TaN in I41md by PBE0@PBE -> theoretical band gap 1.59 eV [measured: TaN (ε, hexagonal B35): band gap = 0 eV (a metal, no gap)]
LuNi2 Laves phase in Fd-3m, No. 227, +0.8% uniaxial strain along [001] by PBE -> density of electronic states g(E) within roughly 0.2 eV on either side of the Fermi level 0.684 states/eV per atom, energy difference ΔE with respect to the unstrained lattice 0.275 meV per atom, uniaxial stress (tension positive) 0.899 GPa
CdCoS2 in R3m, No. 160 by r2SCAN -> total magnetic moment per atom 0.73 Bohr magnetons per atom
SnSe (tin(II) selenide) in P63/mmc, No. 194 by MACE-MPA-0 (machine-learned potential) (remark: doubtful: it includes the strain energy of another functional's geometry) -> E_form -0.39 eV atom⁻¹ [measured: SnSe (Pnma): formation enthalpy = -88.7 kJ/mol (298.15 K)]
zinc-blende CdTe in F-43m, at 3 GPa by PBE -> theoretical smallest valence-to-conduction band gap at the same k-point 0.791 eV [measured: CdTe (F-43m) at ambient pressure: band gap = 1.45 eV (298 K)]
zinc-blende cadmium(II) sulfide in F-43m, No. 216, +1.5% biaxial strain in the (110) plane by PBEsol (remark: without LO-TO splitting) -> highest optical phonon frequency at Γ 230 cm-1 [measured: CdS (F-43m): highest zone-centre phonon = 246 cm⁻¹ (film, 4.1 nm, 100 K, in situ resonant Raman)]
GePbCSn in Pmm2, No. 25 by PBE -> lattice constant a 3.650 Å, b lattice parameter 4.271 Å, cell length c 6.209 Å, theoretical density 7.043 g/cm3, mean nearest-neighbour distance 2.384 Å
Mo6Al7 in R-3m, No. 166, +1.6% uniaxial strain along [11-20] by PBEsol -> cell length c 26.22 Å, theoretical density 6.602 g/cm3, mean nearest-neighbour distance 2.532 Å, d_min(Al–first shell) 2.473 Å, longest Al bond length in the first coordination shell 2.991 Å, average transverse strain -0.353 %
LiAsO2 (lithium metaarsenite) in R-3m, No. 166 by SevenNet-l3i5+D3(BJ) (machine-learned potential) (remark: without LO-TO splitting) -> highest optical phonon frequency at Γ 559 cm-1
calcite-type InBO3 in R-3c, -4.5% biaxial strain in the (10-10) plane by LDA -> harmonic mean of the directional hole effective masses 1.308 m0
cubic potassium tantalum oxide, +3% uniaxial strain along [110] by PBEsol (remark: without LO-TO splitting) -> highest optical phonon frequency at Γ 533 cm-1 [measured: unstrained KTaO3 (cubic perovskite, Pm-3m): highest zone-centre phonon = 838 cm⁻¹ (232 K, infrared reflectance)]
Cd2ZnSe3 in P3m1, No. 156 by PET-OMAD-S (machine-learned potential) -> B0 54 GPa
In6Te3Se2S, freestanding sheet by PBE+D3(BJ) -> me* 0.30 m0
Ni3HgO4 in Pm-3n by PBEsol (remark: doubtful: it includes the strain energy of another functional's geometry) -> E_form -0.60 eV atom⁻¹
quartz-type BPO4 in P3121, +3% biaxial strain in the (0001) plane, other dimensions held by HSE06@PBE -> theoretical smallest valence-to-conduction band gap at the same k-point 9.118 eV
AlIn5P6 in Cm, No. 8, on the lattice of AlGa5P6 by TPSS -> theoretical smallest valence-to-conduction band gap at the same k-point 1.714 eV
Ag in Fm-3m by MACE-MPA-0 (machine-learned potential) -> shear modulus (VRH average) 26.23 GPa, Hill Young's modulus EH 71.15 GPa, C11 100.4 GPa, C12 73.51 GPa, C44 40.99 GPa, Hill-averaged Poisson ratio 0.356 [measured: shear modulus = 30.3 GPa (fcc), Young's modulus = 75.8 GPa (298 K), C11 = 124 GPa (fcc, 298 K), C12 = 93.7 GPa (single crystal, 298 K), C44 = 46 GPa (fcc, single crystal), Poisson's ratio = 0.38 (298 K)]
kesterite-type copper zinc tin selenide by PBE -> lattice constant a 5.769 Å, cell length c 11.53 Å, theoretical density 5.429 g/cm3, mean nearest-neighbour distance 2.469 Å, d_min(Zn–first shell) 2.494 Å, longest Zn bond length in the first coordination shell 2.494 Å [measured: a = 5.688, c = 11.347 Å (tetragonal, single crystal, grown by Bridgman method), density = 5.67 g/cm³]
CsRbSr2Cl6 in Amm2, No. 38, -1% biaxial strain in the (001) plane by HSE06@PBE -> theoretical band gap 6.64 eV
LaTiNO2 in Pmma, No. 51 by PBEsol -> E_form -2.77 eV atom⁻¹
LuKTe2 in I4/mcm by vdW-DF-C09 -> harmonic mean of the directional hole effective masses 0.829 m0
L11 NiCu in R-3m, No. 166, at 6 GPa by PET-MAD-S 1.6 (machine-learned potential) -> volume per atom 10.5 Å3/atom
NbWS4, freestanding sheet, +0.8% biaxial strain in its plane by PBEsol -> frequency of the lowest Γ-point optical mode (negative values denote imaginary frequencies) 132.2 cm-1
galena (PbS) in Fm-3m, at 3 GPa by PBE+SOC (remark: doubtful: the gap is so narrow that the bands may be crossed or inverted) -> theoretical smallest valence-to-conduction band gap at the same k-point 0.050 eV [measured: PbS (rocksalt, Fm-3m) at ambient pressure: smallest direct gap = 0.41 eV (300 K, direct)]